We ran PET-OMAD-S (machine-learned potential) on PdSe (P4_2/m) and found that its average volume per atom is 19.5 Å^3/atom. In experiments on PdSe (P42/mbc), the volume is 19.50 Å³/atom (153 K, diffraction).
We ran r2SCAN meta-GGA on Ba2SrTi3O9 (P4/mmm) (uniaxial strain ∥ [001]: +0.5%) and found that its average volume per atom is 12.5 Å^3/atom.